Computed values

With r2SCAN, we obtain for monoclinic Pd<sub>4</sub>Ru<sub>3</sub> in C2/m a volume per atom of 14.3 Å3/atom. With MACE-MPA-0+D3(BJ) (machine-learned potential), we obtain for monoclinic ordered Mg<sub>0.4</sub>Zn<sub>0.6</sub>S in C2 a volume per atom of 20.6 Å3/atom. With PBEsol, we obtain for monoclinic ordered Mg<sub>0.4</sub>Zn<sub>0.2</sub>Cd<sub>0.4</sub>O in Cm a volume per atom of 13.4 Å3/atom. With PET-OMat-S (machine-learned potential), we obtain for hexagonal plutonium trichloride in P6<sub>3</sub>/m a volume per atom of 25.7 Å3/atom. As measured, it has a volume of 24.99 Å³/atom (diffraction).